VCsO3 in Pbcm
functional: HSEsol
energy of formation: -2.46 eV per atom

TlAsSe2 in P2_1/c
functional: DFT-r2SCAN
energy of formation: -0.29 eV per atom

tetragonal zircon BiVO4 in I41/amd
functional: MS2
energy of formation: -2.00 eV per atom

Ti2GeC MAX phase
functional: SCAN
energy of formation: -0.91 eV per atom

SnCdNa2S4 in C2
functional: vdW-DF3-opt2
energy of formation: -0.81 eV per atom

beta-AlLi
functional: HSE06+D3
energy of formation: -0.24 eV per atom
expt.: formation enthalpy -13 kcal/mol (298 K)

Cu3YBa2O7 in Pmmm
functional: RPBE
energy of formation: -1.65 eV per atom
expt.: formation enthalpy -2660 kJ/mol (solution calorimetry)

SnNbNi2 in Fm-3m
functional: r²SCAN, corrected for spin-orbit coupling
energy of formation: -0.20 eV per atom